Computed values

Compound	Space group	Case	Theory	Remark	Result	experiment
Al$_{2}$GaLuO$_{6}$	R3	-	PBE	-	ε(0) 14.7	-
InTe$_{4}$V	P2$_{1}$/m	ferromagnetic	PBE	doubtful: it includes the strain energy of another functional's geometry	formation energy -0.14 eV/atom	-
HgMgSe$_{2}$	P3m1	under uniaxial strain of -2.25% in the [1$\bar{1}$00] direction	GW (G₀W₀@PBE)	-	computed minimum vertical band gap 0.774 eV	-
silver lead pyrophosphate	P$\bar{1}$	under uniaxial strain of -2% in the [100] direction	PBEsol	-	cell length a 5.178 Å; b 6.803 Å; cell parameter along the c axis 10.32 Å; crystallographic density D$_{x}$ 6.082 g/cm³; avg. NN distance r$_{NN}$ 1.729 Å; distance from oxygen to the closest atom in its first coordination shell 1.514 Å	Ag2PbP2O7 (P-1): a = 5.502, b = 7.008, c = 10.018 Å (diffraction, on the paper's own axes)
Bi$_{2}$O$_{8}$WZr	C2	+1.2% (010) biaxial strain	MACE-MPA-0 (machine-learned potential)	-	strain energy 2.942 meV/atom; mean in-plane normal stress in the tension-positive convention 2.757 GPa	-
rock-salt silver bromide	-	-	WC	-	electron effective mass 0.18 m₀	electron mass = 0.288 m_e (rocksalt, polaron mass, cyclotron resonance)
Cd$_{3}$HgSe$_{4}$	R$\bar{3}$m	-	PBEsol	-	formation energy -0.37 eV/atom	-
CuPt-ordered InGaSb2	R3m	at 1 GPa	PBEsol	without LO-TO splitting	highest optical phonon frequency at Γ 211 cm⁻¹	-
Co$_{3}$Ni$_{2}$Si$_{10}$	Immm	-2% (100) biaxial strain	PBE	-	mean atomic volume 12.6 A^3/atom	-
CdMgS$_{3}$Zn	P3m1	-	PBE	-	cell length a 4.018 Å; cell parameter along the c axis 19.79 Å; crystallographic density D$_{x}$ 3.581 g/cm³; avg. NN distance r$_{NN}$ 2.429 Å; distance from zinc to the closest atom in its first coordination shell 2.351 Å; d$_{max}$ from Zn to its first coordination shell 2.431 Å	-
rock-salt lithium chloride	-	at p = 3 GPa	r2SCAN	-	mean atomic volume 15.4 A^3/atom	LiCl (Fm-3m) at ambient pressure: volume = 17.00 Å³/atom (diffraction)
CoMo$_{2}$S$_{4}$	C2/m	-2.25% (010) biaxial strain	PBE	-	computed band gap E$_{g}$ 0.00 eV	-
Hg5Se4Te	I-4m2	-	Stillinger-Weber (force field)	-	G$_{Hill}$ 17.22 GPa; VRH-averaged elastic modulus E 46.23 GPa; elastic stiffness coefficient c$_{11}$ 72.12 GPa; elastic stiffness coefficient c$_{12}$ 32.70 GPa; elastic stiffness coefficient c$_{13}$ 40.79 GPa; elastic stiffness coefficient c$_{33}$ 67.12 GPa	-
Mo3WS8	Imm2	+1.5% biaxial strain in the (010) plane, other dimensions held	GFN1-xTB (tight binding)	doubtful: it relaxed to a cell whose proportions differ from the given one's by over 8%	electron effective mass 0.79 m₀	-
C$_{4}$SiTa$_{6}$Zr	P$\bar{6}$m2	-	MACE-MPA-0 (machine-learned potential)	without LO-TO splitting	highest optical phonon frequency at Γ 565 cm⁻¹	-
PtSiTi	F$\bar{4}$3m	-	r2SCAN	-	Hill-averaged Poisson ratio 0.311; polycrystalline longitudinal sound velocity 5.634 km/s; transverse sound velocity v$_{t}$ of the polycrystalline aggregate 2.950 km/s; Debye temperature derived from elastic moduli 383.3 K	-
PtSSe	-	sheet, -1.5% biaxial strain in its plane	BLYP	-	computed minimum vertical band gap 1.701 eV	-
Ge$_{2}$SiSn	P$\bar{4}$m2	-	LDA	doubtful: the gap is so narrow that the bands may be crossed or inverted	computed minimum vertical band gap 0.023 eV	-
N$_{3}$NbTa$_{5}$	Cm	-	RPBE	-	electronic DOS in a window of about ±0.2 eV centered on the Fermi energy 0.361 states/eV per atom	-
FeNi	Fmmm	-	SevenNet-0 (machine-learned potential)	-	mean atomic volume 11.3 A^3/atom	FeNi (P4/mmm): volume = 11.49 Å³/atom (diffraction)
InN$_{4}$Sc$_{3}$	C2/c	-	PBE	-	crystallographic density D$_{x}$ 5.326 g/cm³; avg. NN distance r$_{NN}$ 2.232 Å; cell length a 6.457 Å; b 12.93 Å; cell parameter along the c axis 5.581 Å; lattice angle β of the conventional cell 125.1 deg	-
AsIn$_{8}$N$_{7}$	Cm	-	revPBE+D3(BJ)	-	computed band gap E$_{g}$ 0.00 eV	-
Gd$_{2}$N$_{3}$Ti	Immm	+2% (100) biaxial strain, out-of-plane dimension fixed	SevenNet-0 (machine-learned potential)	-	strain energy 12.39 meV/atom; mean in-plane normal stress in the tension-positive convention 7.047 GPa	-
MoPt2-type VPt2	Immm	-	MACE-MPA-0 (machine-learned potential)	-	formation energy -0.54 eV/atom	formation enthalpy = -111.6 kJ/mol, or -0.3856 eV/atom (direct synthesis calorimetry at 1473 K)
LuOs2Si2	I4/mmm	+3% biaxial strain in the (100) plane	PBEsol	-	computed band gap E$_{g}$ 0.00 eV	-
Al$_{2}$LuS$_{6}$Sc	P2$_{1}$/c	-	HSE06	-	computed minimum vertical band gap 2.200 eV	-
CdO$_{6}$SnTi$_{2}$	R3	applied [0001]–[11$\bar{2}$0] shear of +1.8%	PBEsol	-	avg. NN distance r$_{NN}$ 1.963 Å; distance from titanium to the closest atom in its first coordination shell 1.885 Å; d$_{max}$ from Ti to its first coordination shell 2.095 Å	-
CdO$_{4}$Sn$_{3}$	P4mm	-	PBE+D2	-	electronic DOS in a window of about ±0.2 eV centered on the Fermi energy 0.067 states/eV per atom	-
ClFHRb	Ima2	in the CsHClF lattice	HSE06	-	computed band gap E$_{g}$ 6.21 eV	-
L12 Rh$_{3}$Ti	-	-	PBE	-	compression modulus 232 GPa	-
MnP$_{2}$V	P$\bar{3}$m1	-	MACE-MPA-0 (machine-learned potential)	-	formation energy -0.66 eV/atom	-
AgCa	Cmcm	+0.5% (001) biaxial strain	PBE	-	mean atomic volume 27.5 A^3/atom	unstrained AgCa (Cmcm): volume = 27.22 Å³/atom (diffraction)